DFT results

r2SCAN predicts that SnHg$_{4}$SeTe$_{4}$ in R3m, #160 (same cell size and shape as Pb$_{4}$SnSeTe$_{4}$) has a calculated energy band gap of 0.00 eV.
PET-OMat-S (machine-learned potential) predicts that Al$_{3}$NiPtCu in Amm2, #38 has a lowest Γ-point phonon frequency excluding acoustic modes (imaginary reported as negative) of 76.35 cm⁻¹.
PET-MAD-S 1.6 (machine-learned potential) predicts that Zr$_{2}$Si$_{3}$C$_{5}$ in R3m, #160 has a lowest Γ-point phonon frequency excluding acoustic modes (imaginary reported as negative) of 45.60 cm⁻¹.
Measurements on unstrained SrSe (Fm-3m) find a static permittivity of 8.5. PBEsol gives rock-salt SrSe in Fm-3m (-1.2% uniaxial strain along [001]) a static dielectric constant of 11.3.
PET-MAD-S 1.6 (machine-learned potential) predicts that Li2AgNbO4 in P-6m2 (at 4 GPa) has a volume per atom of 12.3 Å3/atom.
Experimentally, Cu3AsS4 (Pmn21) has a = 7.426, b = 6.452, c = 6.163 Å (diffraction, on the paper's own axes). Experimentally, unstrained Cu3AsS4 (enargite, Pmn21) has a density of 4.45 g/cm³. PBE predicts that Cu$_{3}$AsS$_{4}$ in Pmn2$_{1}$, #31 (biaxial ε$_{∥}$ = +0.5%, (001) plane) has a lattice parameter along the a axis of 7.521 angstrom, a lattice parameter b of 6.528 angstrom, a unit-cell parameter c of 6.185 angstrom, a crystallographic density D$_{x}$ of 4.307 g/cm^3, a mean distance to the closest neighbouring atom of 2.297 angstrom and a smallest first-neighbour distance of copper of 2.298 angstrom.
LDA predicts that VTi$_{2}$WO$_{8}$ in Cmm2, #35 has a magnetic moment per atom of 0.18 μ_B/atom.
PBE predicts that TaP in I4$_{1}$md, #109 (+2.25% [100]/[001] shear strain) has a lowest Γ-point phonon frequency excluding acoustic modes (imaginary reported as negative) of 139.2 cm⁻¹.
PBEsol gives SnSiO$_{4}$ in C2, #5 (under uniaxial strain of +1.6% in the [010] direction) an electron effective mass m* of 0.63 m₀.
PBE+D3(BJ) gives HgCsSb in P6$_{3}$/mmc, #194 (remark: doubtful) a Voigt–Reuss–Hill shear modulus of 16.13 GPa, an E$_{Hill}$ of 39.78 GPa, a stiffness matrix element C11 of 68.69 GPa, a stiffness matrix element C12 of 28.63 GPa, a stiffness matrix element C13 of 9.99 GPa and a stiffness matrix element C33 of 25.08 GPa.
SevenNet-0+D3(BJ) (machine-learned potential) gives CaCdAsI in Pmm2 (at 1 GPa) a volume per atom of 35.4 Å3/atom.
As measured, unstrained RbLaS2 (R-3m) has a volume of 30.54 Å³/atom (293 K, diffraction). r2SCAN predicts that RbLaS2 in R-3m (+2% isotropic strain within the (0001) plane) has a volume per atom of 31.6 Å3/atom.
PET-OMat-S (machine-learned potential) predicts that W$_{7}$Ta in P2/m, #10 (under uniaxial strain of -2.25% in the [001] direction) has a volume per atom of 16.2 Å3/atom.
PBEsol predicts that SrSc2TiO6 in R32 has a ΔH$_{f}$ of -3.18 eV atom⁻¹.
PBEsol gives ZrHfPb$_{2}$O$_{6}$ in R3m, #160 (under uniaxial strain of -0.5% in the [11$\bar{2}$0] direction) a lattice parameter along the a axis of 5.842 angstrom, a unit-cell parameter c of 14.55 angstrom, a crystallographic density D$_{x}$ of 9.068 g/cm^3, a mean distance to the closest neighbouring atom of 2.107 angstrom, a smallest first-neighbour distance of zirconium of 2.031 angstrom and a longest Zr bond length in the first coordination shell of 2.171 angstrom.
GFN1-xTB (tight binding) predicts that a sheet of W2Mo2S5Se3 (+3.6% uniaxial strain in its plane, at right angles to a shortest lattice vector) has a hole eff. mass (directional harmonic avg.) of 1.261 m₀, a strain energy per atom of 10.58 meV atom⁻¹ and a 2D uniaxial stress σ (positive in tension) of 2.943 N/m.
PBEsol predicts that ScGaMgO$_{4}$ in Imma, #74 (same cell size and shape as MgGaAlO$_{4}$) has a mean distance to the closest neighbouring atom of 1.920 angstrom and an average Sc-site bond length (6 nearest neighbors) of 2.030 angstrom.
BLYP gives Sn$_{2}$Ni$_{2}$CuAg$_{3}$ in P$\bar{4}$m2, #115 (under uniaxial strain of -0.8% in the [100] direction) a calculated energy band gap of 0.00 eV.
revTPSS predicts that Hf$_{2}$TiKO$_{6}$ in Amm2, #38 has a volume per atom of 13.7 Å3/atom.
PBEsol+D3 predicts that CaCO$_{3}$ in Pnma, #62 (remark: doubtful) has a hole eff. mass (directional harmonic avg.) of 2.696 m₀.
PET-MAD-S 1.6 (machine-learned potential) predicts that GeSiCSn in Cm, #8 (under biaxial strain of +3% in the (001) plane, other dimensions fixed) has a strain energy per atom of 21.49 meV atom⁻¹ and an average in-plane stress (tensile positive) of 5.826 GPa.
Experiment gives NaI (rock salt, Fm-3m) at ambient pressure a band gap of 5.9 eV (mostly low-temperature values). HSE06 gives NaI in Fm$\bar{3}$m, #225 (at 3 GPa) a calculated direct band gap of 5.120 eV.
r2SCAN gives GaIn$_{3}$Sc$_{4}$N$_{8}$ in Pm, #6 a volume per atom of 11.7 Å3/atom.
LDA predicts that Mo$_{2}$W$_{2}$S$_{7}$Se in Pm, #6 (under biaxial strain of -1.5% in the (001) plane, other dimensions fixed) (remark: doubtful: the k-points may have missed a band edge, or a crossing of bands) has a calculated energy band gap of 0.74 eV.
MACE-MPA-0 (machine-learned potential) gives GaAuCs$_{2}$I$_{6}$ in P4/mmm, #123 a volume per atom of 41.6 Å3/atom.
PBEsol predicts that CoW$_{2}$ in Fmmm, #69 (same cell size and shape as Fe$_{2}$Co) has a ⟨v$_{F}$⟩ of 4.970 10⁵ m/s.
LDA predicts that Al$_{2}$Ru$_{3}$Nb in P$\bar{3}$m1, #164 has a D(E) averaged from about 0.2 eV below to about 0.2 eV above E$_{F}$ of 0.464 states/eV per atom.
PBEsol gives HgPbSe2 in P4/mmm a lowest Γ-point phonon frequency excluding acoustic modes (imaginary reported as negative) of 24.04 cm⁻¹.
PBE gives InScN$_{2}$ in Cm, #8 (+2.4% [001]/[010] shear strain) a mean distance to the closest neighbouring atom of 2.127 angstrom, a smallest first-neighbour distance of nitrogen of 2.105 angstrom and a longest N bond length in the first coordination shell of 2.205 angstrom.
LDA predicts that Sn$_{4}$C$_{3}$Ge in P3m1, #156 (biaxial ε$_{∥}$ = +0.75%, (11$\bar{2}$0) plane) has a volume per atom of 17.9 Å3/atom.
PBE+U predicts that V$_{3}$ZnCu$_{2}$O$_{8}$ in C2/m, #12 has a magnetic moment per atom of 0.07 μ_B/atom.
PBEsol gives TiTa in Cmmm a D(E) averaged from about 0.2 eV below to about 0.2 eV above E$_{F}$ of 1.716 states/eV per atom and a ⟨v$_{F}$⟩ of 3.675 10⁵ m/s.